formula	symmetry	case	measured	theory	net magnetic moment μ [μ_B/atom]
MnVN₂Br₂	P6̄m2	-	-	PBEsol	0.90
MnCo2Au	Pmm2	-	-	r2SCAN	1.86
MnFe₂	C2/m	-2.4% biaxial strain in the (010) plane	-	PBEsol	0.00
Fe₆PtNi	P4/mmm	-1.5% uniaxial strain along [100]	-	PBE	2.16
Cr₂AlTaSe₆	R3	-	-	PBEsol	0.43
Ce₃Hg	I4/mmm	-	-	PBEsol	0.29
AgCrP₂Se₆	-	2D slab	-	PBEsol	0.30
rhombohedral BiFeO3	R3c	+3% biaxial strain in the (0001) plane, other dimensions held	BiFeO3 (perovskite): saturation moment per atom = 0.01 μB (in a saturating field, 5 K, weak ferromagnetism of canted antiferromagnet, epitaxial film, SQUID magnetometry)	PBEsol	0.00
Fe₅Co₄Ni	P4/mmm	-	Fe5Co4Ni (alloy, Im-3m): saturation moment per atom = 2.126 μB (300 K, VSM saturation at room temperature)	r2SCAN	2.30
FePtNi₆	P4/mmm	-	-	PBEsol	0.87
LiFeHfO₄	I4̄m2	-	-	r2SCAN	0.00
Co2CuAg	P3m1	-	-	PBE	0.84
CrTeO₃F	P2₁/c	-	-	r2SCAN	0.50
Nb₂MoVO₈	Pm	-	-	PBEsol	0.14
VPtSi	F4̄3m	-	-	LDA	0.32
cubic perovskite strontium cobaltite	-	spins ferromagnetic	SrCoO3 (cubic perovskite, Pm-3m): saturation moment per atom = 0.5 μB	PBEsol	0.50